| compound | space group | case | measured | theory | remark | result |
|---|---|---|---|---|---|---|
| Ru$_3$CuAl$_4$ | #123 | point defect Zn$_{Al}$, 25% Zn | - | r2SCAN meta-GGA | - | density of states within about 0.4 eV of the Fermi level 0.570 states/eV per atom |
| NaSi3Ge3 | Cmc21 | - | - | DFT (PBEsol) | - | volume 20.2 Å³ per atom |
| Be$_4$Sn$_4$P$_4$Bi$_3$Sb | #1 | - | - | AM05 | doubtful: it includes the strain energy of another functional's geometry | formation energy 0.01 eV per atom |
| Sc3Rh2PdGa3 | P31m | - | - | r2SCAN meta-GGA | - | density of states within about 0.4 eV of the Fermi level 0.641 states/eV per atom |
| VIr$_3$ | #194 | (0001) surface plane, 4.3 Å film | - | BLYP | - | work function 4.46 eV |
| Na$_2$TlPS$_4$ | #121 | (100) surface plane, 3.5 Å film | - | r²SCAN+rVV10 | - | surface energy 0.41 J/m² |
| NbWSe$_3$Te | #156 | - | - | rVV10 | - | density of states within about 0.4 eV of the Fermi level 0.522 states/eV per atom |
| Al$_2$AsSb | #26 | (010) surface plane, 21.7 Å film | - | HISS | - | electron affinity 3.88 eV |
| ScI$_3$ | #148 | 2D sheet, 4 layers | - | r²SCAN+D3(BJ) | - | cleavage energy 0.21 J/m² |
| Ti6C5F | C2/m | neutral C vacancy (site 3 of 3), 36-atom cell | - | BEEF-vdW | - | density of states within about 0.4 eV of the Fermi level 0.346 states/eV per atom |
| Hf6Sn2Ge | - | (10-10) film, about 13 Å thick (on the ordered crystal's own axes), with Pb for the outermost Sn | - | SCAN+rVV10 | - | work function 4.11 eV |
| Nb$_8$CN$_4$ | #123 | point defect P$_{N}$, 25% P | - | optB88-vdW | - | density of states within about 0.4 eV of the Fermi level 0.693 states/eV per atom |
| Pd$_2$Te$_3$ | #167 | (10-11) surface plane, 8.6 Å film | - | HSE06 hybrid DFT | doubtful: it includes the strain energy of another functional's geometry | surface energy 0.46 J/m² |
| ScPdSi | #187 | (11-20) surface plane, 4.2 Å film | - | r2SCAN meta-GGA | - | surface energy 1.73 J/m² |
| Ga$_3$Al$_4$N$_7$ | #12 | neutral point defect Vac$_{Ga}$ (site 2 of 2), 42-atom cell | - | r²SCAN+rVV10 | - | net spin moment of the cell 3 μB; largest spin moment on one atom 0.278 μB |
| Ca2MgRh3 | P63/mmc | (10-10) surface, 14.2 Å film | - | DFT (PBEsol) | - | calculated band gap 0.00 eV |
| LiCl | #136 | (110) surface plane, 11.6 Å film | bulk LiCl (Fm-3m): band gap 9.4 eV | r2SCAN meta-GGA | - | calculated band gap 4.70 eV |
| Fe$_3$Co$_2$Ni$_7$ | #6 | point defect Zn$_{Ni}$ (site 3 of 4), 1 in 14 | - | r2SCAN meta-GGA | doubtful: it includes the strain energy of another functional's geometry | substitution energy 0.19 eV |
| Ca2RuAgO6 | R3 | neutral Ca vacancy (site 2 of 2), 40-atom cell | - | DFT (PBEsol) | - | net spin moment of the cell 2 μB; largest spin moment on one atom 0.363 μB |
| CaMgSn | #62 | - | - | WC | - | density of states within about 0.4 eV of the Fermi level 0.194 states/eV per atom |
| Ga$_2$Al$_2$NP$_3$ | #160 | - | - | SevenNet-0+D3(BJ) (machine-learned potential) | - | volume 17.3 Å³ per atom |
| TaWIr$_6$ | #187 | neutral point defect Vac$_{Ir}$ (site 1 of 2), 24-atom cell | - | DFT (PBEsol) | - | density of states within about 0.4 eV of the Fermi level 0.484 states/eV per atom |
| VCr | #74 | (110) surface plane, 5.8 Å film | - | DFT-LDA | doubtful: it includes the strain energy of another functional's geometry | surface energy 3.87 J/m² |
| Mg$_2$Zn$_2$STe$_3$ | #6 | neutral point defect Vac$_{Mg}$ (next to 4 Te), 32-atom cell | - | HSE06 hybrid DFT | - | calculated widest gap near the Fermi level 1.516 eV; calculated gap between filled and empty levels 0.000 eV; net spin moment of the cell 2 μB; largest spin moment on one atom 0.260 μB |